{"formula": "SrSO4", "sg": "Pmn21", "xc": "DFT-HSE06", "calculated energy band gap [eV]": 7.69}
{"formula": "sphalerite-type cadmium telluride", "xc": "DD-r2SCANH with spin-orbit coupling", "calculated energy band gap [eV]": 1.53, "lab value": "band gap = 1.43 eV (zincblende, 298 K)"}
{"formula": "Si₂NH₇", "sg": "P2₁", "xc": "DFT-HSE06", "calculated energy band gap [eV]": 5.81}
{"formula": "LiMgVO4", "sg": "Cmcm", "xc": "DFT-HSE06", "calculated energy band gap [eV]": 5.04, "lab value": "band gap = 3.43 eV (powder, UV-Vis diffuse reflectance)"}
{"formula": "GaZnLiO₃", "sg": "P2₁/c", "xc": "DFT-r2SCAN", "calculated energy band gap [eV]": 2.88}
{"formula": "In₂NaRbTe₄", "sg": "P4/nbm", "xc": "DFT-HSE06", "calculated energy band gap [eV]": 1.52}
{"formula": "potassium hexachloroniobate(V) (KNbCl₆)", "sg": "Cc", "xc": "r2SCAN+rVV10", "calculated energy band gap [eV]": 2.51}
{"formula": "Si₂P₂Se", "sg": "Imm2", "xc": "r2SCANh", "calculated energy band gap [eV]": 1.66}